Experimentally, KF (Fm-3m) has a highest zone-centre phonon of 185.8 cm⁻¹. When KF [Fm-3m] is calculated with DFT-LDA (remark: without LO-TO splitting), the ω_max(Γ) is 214 cm^-1.
We ran HSE06@PBE on NaInSe2 [I4/mcm] and found that its calculated E_g (direct) is 2.320 eV.
When c-BAs (under 10 GPa pressure) is calculated with revPBE, the direction-averaged hole mass m_h (harmonic mean) is 0.238 m₀.
As measured, BeO (P63mc) at ambient pressure has a band gap of 10.59 eV (ground-state structure, not zinc-blende; at Γ). We ran GGA-PBE on wurtzite BeO [P6_3mc] (under 10 GPa pressure) and found that its calculated E_g (direct) is 8.105 eV.